First-principles data

1. NaO₂Cl in C2/c, No. 15: DFT (r2SCAN) (remark: without LO-TO splitting) top zone-centre optical mode 842 cm^-1
2. Al₂GaP₃ in Imm2, No. 44: PBE0 calculated lowest direct bandgap 3.327 eV
3. Mg₃Ca₃N₄ in C2, No. 5: DFT (r2SCAN) (remark: doubtful) static εr 19.4
4. Zn₃MgO₄ in P4̄3m, No. 215, at 8 GPa: hybrid DFT (HSE06) calculated energy band gap 3.06 eV [observed: Mg0.25Zn0.75O (alloy, wurtzite, P63mc): band gap 3.8 eV (film, 300 K, optical absorption)]